DFT results

ceria (CeO2) by PBE → lattice constant a 5.464 Å, density 7.009 g/cm³, mean distance to the nearest neighbour 2.366 Å, shortest distance from Ce to another atom 2.366 Å; vs experimental value: a = 5.41 Å (fluorite, X-ray diffraction), density = 7.2 g/cm³ (theoretical density)
Sb4SeTe5, free-standing 2D crystal by PBEsol+SOC → electron affinity 4.73 eV
GaAlSb2 (space group R3m), +1.5% biaxial strain in the (0001) plane, other dimensions held by PET-MAD-S 1.6 (machine-learned potential) (remark: without LO-TO splitting) → top optical phonon 311 cm-1
SnGe7 (space group Amm2), +1% uniaxial deformation along [100] by PBEsol → density of states within about 0.2 eV of the Fermi level 0.048 states/eV per atom, energy relative to the unstrained cell 0.624 meV/atom, uniaxial stress, positive in tension 0.940 GPa
MoSi2-type Hf2Cu (space group I4/mmm), -1.6% biaxial strain in the (001) plane by r2SCAN → lattice constant a 3.110 Å, lattice constant c 11.34 Å, density 12.74 g/cm³, mean distance to the nearest neighbour 2.822 Å, shortest distance from Cu to its first shell of neighbours 2.822 Å, longest distance from Cu to its first shell of neighbours 3.110 Å; vs experimental value: unstrained Hf2Cu (C11b, I4/mmm): a = 3.164, c = 11.153 Å
9R Li (space group R-3m) by PBE+D3 → elastic constant C33 30.64 GPa, elastic constant C44 5.26 GPa, Poisson's ratio (Hill average) 0.322, longitudinal speed of sound in a polycrystal 6.067 km/s, transverse speed of sound in a polycrystal 3.111 km/s, elastic Debye temperature 390.0 K; vs experimental value: Li (Im-3m): longitudinal speed of sound = 5.27 km/s (polycrystal, 295 K, ultrasonic pulse-echo), transverse speed of sound = 2.8 km/s, Debye temperature = 344 K (low-temperature value); Li (bcc, Im-3m): Poisson's ratio = 0.359
dolomite-type CaB2SnO6 by PBE → computed band gap 3.69 eV
galena (PbS) by revPBE → bulk modulus 49 GPa; vs experimental value: bulk modulus = 52.8 GPa